{"compound": "W2MoSi6", "space_group": "Fmmm", "system": "neutral C interstitial, 27-atom cell", "method": "GGA-PBE", "largest displacement magnitude among host-lattice atoms [angstrom]": 0.238}
{"compound": "rhombohedral Ti2CN", "space_group": "R-3m", "method": "GGA-PBE", "remark": "doubtful: it includes the strain energy of another functional's geometry", "E_form [eV per atom]": -1.38}
{"compound": "monoclinic Co2LiO4", "space_group": "P2/m", "system": "neutral V_O defect (5-fold site), 28-atom cell, chemical potentials of the pure elements", "method": "GGA-PBE", "energy of formation [eV]": 2.62}
{"compound": "monoclinic titanium tetrachloride", "space_group": "P2/c", "method": "HSE06 hybrid DFT", "calculated VBM–CBM gap [eV]": 3.69}
{"compound": "2H-silicon carbide", "space_group": "P63mc", "system": "neutral V_C defect, in-plane strain: +1.5% biaxial, plane: (0001), cell size: 36 atoms, μ_C at the C-rich limit", "method": "GGA-PBE", "energy of formation [eV]": 4.76}
{"compound": "orthorhombic CdPbSn2SeTe3", "space_group": "Pmmm", "method": "GGA-PBEsol", "DOS within ~0.4 eV of E_F [states/eV per atom]": 0.150, "enthalpy of mixing ΔH_mix from the Pmmm end members Pb3CdSeTe3 and Sn3CdSeTe3 [meV/atom]": -3.309}
{"compound": "rhombohedral HfMnO3", "space_group": "R3c", "system": "neutral V_O defect, 40-atom cell, chemical potentials of the pure elements", "method": "r2SCAN meta-GGA", "remark": "doubtful: it includes the strain energy of another functional's geometry", "energy of formation [eV]": 6.25}
{"compound": "GeSi5N8", "space_group": "Pm", "system": "S substituting for N (site 6 of 8), 1 in 24", "method": "PBE+D3(BJ)", "remark": "doubtful: it includes the strain energy of another functional's geometry", "energy of substitution [eV]": 4.75}
{"compound": "NbCo3", "space_group": "P4/mmm", "system": "Pt substituting for Co (site 1 of 2), under -2% of biaxial strain in the (001) plane, 16.7% Pt", "method": "GGA-PBE", "DOS within ~0.4 eV of E_F [states/eV per atom]": 0.756, "DOS spin polarization near E_F [%]": -33.55, "total spin moment per cell [μ_B]": 2.333, "max. atomic spin moment m_s [μ_B]": 0.622}
{"compound": "trigonal Sn2TiSiO8", "space_group": "P3m1", "method": "GGA-PBEsol", "mass per unit volume [g/cm^3]": 2.511, "avg. NN distance r_NN [angstrom]": 1.738, "a [angstrom]": 5.875, "lattice parameter c [angstrom]": 9.763, "average nearest-neighbor distance around Si (CN = 4) [angstrom]": 1.626, "average nearest-neighbor distance around Sn (CN = 4) [angstrom]": 1.919}
{"compound": "tetragonal potassium tetrachloropalladate(II)", "space_group": "P4/mmm", "system": "Sr_K defect, 1 in every 8 substituted", "method": "DFT-LDA", "remark": "doubtful: it includes the strain energy of another functional's geometry", "energy of substitution [eV]": -1.87}
{"compound": "α-calcium pentafluoroaluminate", "method": "HSE06@PBE", "calculated largest energy gap near the Fermi level [eV]": 9.475, "calculated HOMO-LUMO gap [eV]": 9.475}
{"compound": "orthorhombic SnZn2Mg2SiO8", "space_group": "Imm2", "method": "MACE-MPA-0 (machine-learned potential)", "mean atomic volume [Å³ per atom]": 11.0}
{"compound": "HfZrTi2Ge2Si6", "space_group": "C2", "method": "GGA-PBE", "calculated VBM–CBM gap [eV]": 0.00}
{"compound": "TaW3Mo2", "space_group": "Cm", "method": "optB88-vdW", "DOS within ~0.4 eV of E_F [states/eV per atom]": 0.460}
{"compound": "tetragonal NiHf4P", "space_group": "P4/mcc", "method": "PET-OMat-S (machine-learned potential)", "E_form [eV per atom]": -0.63}
{"compound": "rhombohedral AuPd", "space_group": "R-3m", "method": "r2SCAN meta-GGA", "a [angstrom]": 2.853, "lattice parameter c [angstrom]": 13.84}
{"compound": "orthorhombic AlScYN3", "space_group": "Pmmm", "method": "DFT-LDA", "remark": "doubtful", "electron effective mass m* [m₀]": 0.30}
{"compound": "orthorhombic Sn2Sr3O7", "space_group": "Cmcm", "system": "Sb_Sn defect, 1 in every 4 substituted", "method": "MACE-MPA-0 (machine-learned potential)", "energy of substitution [eV]": 0.66}
{"compound": "monoclinic BiSbSeTe2", "space_group": "Pm", "system": "nanosheet, 2L", "method": "r2SCAN+D3(BJ)", "remark": "doubtful", "electron affinity [eV]": 4.34}
{"compound": "cubic ordered Sn0.5Ge0.5", "space_group": "F-43m", "method": "RPBE", "remark": "doubtful: it includes the strain energy of another functional's geometry", "E_form [eV per atom]": 0.03}
{"compound": "orthorhombic ordered Hf0.4Ti0.6N", "space_group": "Immm", "system": "(001) surface plane, d_slab = 22.9 Å", "method": "GGA-PBEsol", "surface energy [J m-2]": 3.16}
{"compound": "face-centered cubic gold", "method": "r2SCAN meta-GGA", "mean atomic volume [Å³ per atom]": 17.6, "measured": "volume 16.96 Å³/atom (diffraction)"}
{"compound": "monoclinic InAlSc4N6", "space_group": "C2/m", "method": "rVV10", "remark": "doubtful: it includes the strain energy of another functional's geometry", "E_form [eV per atom]": -1.45}